At the LDA level, a 2D sheet of ordered GaSe₀.₅S₀.₅ [P6₃mc] (2 layers) (remark: doubtful) shows an IP of 5.45 eV.
According to HSE06+D3(BJ), a (11-20)-oriented surface of HgCd₂S₂Se [P3m1] (8.4 Å film) has an IP of 6.32 eV.
At the LDA level, a (11-20)-oriented surface of Ga₂NP [P3m1] (3.6 Å film) shows an IP of 5.57 eV.
According to LDA, a (100)-cut slab of HfO₂ (about 12 Å thick, with S for the outermost O) has an IP of 6.68 eV.
At the PBE+D3(BJ) level, the (11-20) surface of Ge2SiC [P3m1] (7.2 Å film) shows an IP of 4.70 eV.
According to LDA, a 2D sheet of alpha-SnO [P4/nmm] (1 layer) has an IP of 5.45 eV. Measurements on SnO (P4/nmm) find an ionisation energy of 4.65 eV (film, p-type, measured in air, photoelectron spectroscopy in air).
According to PBE+D3(BJ), a 2D sheet of ordered HfS₀.₅Se₁.₅ [C2/m] (2 layers) has an IP of 5.57 eV.
At the vdW-DF-cx level, the (11-20) surface of PbSnSSe [R3m] (4.2 Å film) shows an IP of 4.63 eV.
According to LDA, a (100)-oriented surface of ordered Ge₀.₅Si₀.₅O₂ [Cmmm] (6.1 Å film) has an IP of 8.47 eV.
At the PBE+D3(BJ) level, a (110)-oriented surface of BaSrBiCl [P4/mmm] (6.6 Å film) shows an IP of 3.30 eV.
At the r²SCAN level, the (001) surface of MgSiO3 [C2/m] (22.2 Å film) shows an IP of 6.27 eV.
At the GGA-PBEsol level, a (100)-oriented surface of tetragonal LiInO₂ (10.8 Å film) shows an IP of 5.53 eV.
At the r²SCAN level, a (11-20)-oriented surface of B₃As₂Sb [P3m1] (3.5 Å film) shows an IP of 5.42 eV.
According to LDA, a 2D sheet of ordered GeS₀.₅Se₀.₅ [P2₁/m] (4 layers) has an IP of 4.65 eV. As measured, GeS0.5Se0.5 (alloy, Pnma) has an ionisation energy of 5.6 eV (XPS).
At the PBE+D3(BJ) level, a (11-20)-oriented surface of ordered Rb₀.₅K₀.₅Cl [R-3m] (6.8 Å film) shows an IP of 5.56 eV.
According to GGA-PBEsol, a 2D sheet of WMo₂S₆ [Cm] (1 layer) has an IP of 5.94 eV.